First-principles data

At the PBE+D3(BJ) level, GaBNAs (space group P-6m2) (at 1.5 GPa) shows a theoretical E_gap of 0.00 eV.
According to LAK, θ-tantalum(III) nitride has a mean atomic volume of 11.1 Å3/atom. Experiment gives it a volume of 10.78 Å³/atom (diffraction).
According to PBEsol+D3, orthorhombic CsCdI2Br (space group Pmmm) has a mean atomic volume of 36.9 Å3/atom.
At the DFT-PBEsol level, monoclinic ordered ScTa0.5Nb0.5O4 (space group P2) (under uniaxial strain of +1.2% in the [100] direction) shows a strain energy per atom of 0.761 meV per atom and a uniaxial stress (tension positive) of 1.895 GPa.
According to DFT-PBEsol, tetragonal ordered InP0.2As0.8 (space group I-4) (remark: doubtful) has an elastic stiffness constant C44 of 32.33 GPa, a Poisson's ratio (Voigt–Reuss–Hill average) of 0.315, an empirical Vickers hardness estimate of 3.690 GPa, an aggregate compressional wave velocity VP of 4.075 km/s, an isotropic aggregate VS of 2.119 km/s and a Debye characteristic temperature from elastic data of 233.6 K.
At the DFT-PBEsol level, tetragonal CoO (cobaltous oxide) (space group P42/mmc) (using the PdO cell parameters) shows a magnetization M of 0.65 μB per atom.
According to DFT-PBE, orthorhombic HfWO5 (space group Pmc21) (using the TiWO5 cell parameters) has a mean distance to the closest neighbouring atom of 1.870 angstrom and a ⟨dNN⟩ (Hf site, 5-fold coordination) of 2.024 angstrom.
At the DFT (LDA) level, orthorhombic K2Se3 (dipotassium triselenide) (space group Cmc21) (biaxial ε∥ = -2%, (010) plane) (remark: doubtful) shows a hole eff. mass (directional harmonic avg.) of 0.515 m_0.
According to DFT (LDA), monoclinic HfPtTe4 (space group P2/m) (remark: doubtful: it includes the strain energy of another functional's geometry) has a ΔEf of -0.48 eV/atom.
According to SevenNet-l3i5 (machine-learned potential), Cu3Ti4O12 (space group Im-3) has a mean atomic volume of 10.6 Å3/atom.
According to MACE-MPA-0 (machine-learned potential), RuCo2Si6 (space group P-3m1) (remark: without LO-TO splitting) has a highest phonon wavenumber at q = 0 (without LO–TO splitting) of 355 cm-1.
According to DFT-PBEsol, monoclinic ordered Mg0.5Cd0.25Hg0.25Te (space group Cm) ((001) biaxial strain, ε∥ = +1.5%, ε⊥ = 0) has a hole eff. mass (directional harmonic avg.) of 0.226 m_0, a strain energy per atom of 3.923 meV per atom and a mean in-plane stress σ∥ (positive = tensile) of 1.231 GPa.
According to DFT-PBE, hexagonal CdC6 (space group P6/mmm) has a theoretical E_gap of 0.00 eV.
According to hybrid DFT (HSE06), trigonal ordered CdSe0.5Te0.5 (space group P3m1) (under uniaxial strain of -2% in the [1-100] direction) has a theoretical E_gap of 0.72 eV.
At the PBE+D3(BJ) level, ilmenite-type calcium metastannate (at p = 9 GPa) shows a mean atomic volume of 12.8 Å3/atom. Measurements on CaSnO3 (R-3) at ambient pressure find a volume of 13.29 Å³/atom (diffraction).
According to SevenNet-0 (machine-learned potential), tetragonal ThIr2Si2 (space group P4/nmm) (biaxial ε∥ = +1.5%, (001) plane) (remark: without LO-TO splitting) has a highest phonon wavenumber at q = 0 (without LO–TO splitting) of 379 cm-1.